Simulation summary

Formula, Symmetry, Case, Theory, Remark, Theoretical band-gap energy [eV], measured
TaNi2Au, Fmmm, -, DFT (LDA), -, 0.00, -
Nb5GaSn2, C2/c, "(010) surface, 10.6 Å film", DFT-r2SCAN, -, 0.00, "bulk Nb5GaSn2 (I4/mcm): band gap 0 eV (a metal, no gap)"
orthorhombic CsAu2P, "Cmcm, no. 63", -, DFT (LDA), -, 0.92, -
tetragonal ErPdAsP, "P4/nmm, no. 129", "(100) surface plane, 3.9 Å slab", DFT-PBEsol, -, 0.00, -
monoclinic ordered W0.75Mo0.25S1.75Se0.25, "Pm, no. 6", -, rev-vdW-DF2, -, 0.91, -
orthorhombic AgAlSeS, "I212121, no. 24", -, rSCAN, -, 2.05, -
tetragonal CdSnWO6, "P42nm, no. 102", "(100) surface plane, 7.3 Å slab", HISS, -, 4.58, -
rhombohedral SrNiAl2, "R3m, no. 160", -, r2SCAN+rVV10, -, 0.00, -
PdZn5, Amm2, "(110) surface, 3.5 Å film", DFT-HSE06, -, 0.00, -
cotunnite-type MnF2, Pnma, "(001) surface, 10.3 Å film", PBEsol+DMFT, "not the ground state; doubtful: the cells may differ in a second way, such as a distortion that only some of them made, so their differences needn't come from the stated change", 6.28, "bulk MnF2 (rutile, P42/mnm): band gap 9.0 eV"
cubic YbPtSb, "F-43m, no. 216", "(110) surface plane, 4.6 Å slab", DFT-HSE06, -, 0.00, -
tetragonal lithium oxide, "P42/mnm, no. 136", "(001) surface plane, 4.6 Å slab", DFT-r2SCAN, -, 3.06, bulk Li2O (Fm-3m): band gap 8.0 eV (single crystal)
tetragonal CaAu5Ga, "I-4m2, no. 119", -, DFT-HSE06, -, 0.00, -
cubic ordered Sn0.375Ge0.625, "P-43m, no. 215", -, revTPSS, -, 0.00, -
Ta2NbVO10, P-4m2, -, PBEsol+U, -, 2.12, -
tetragonal Sc5Pt4Sn, "P4/mmm, no. 123", "(110) surface plane, 9.2 Å slab", DFT-HSE06, -, 0.00, -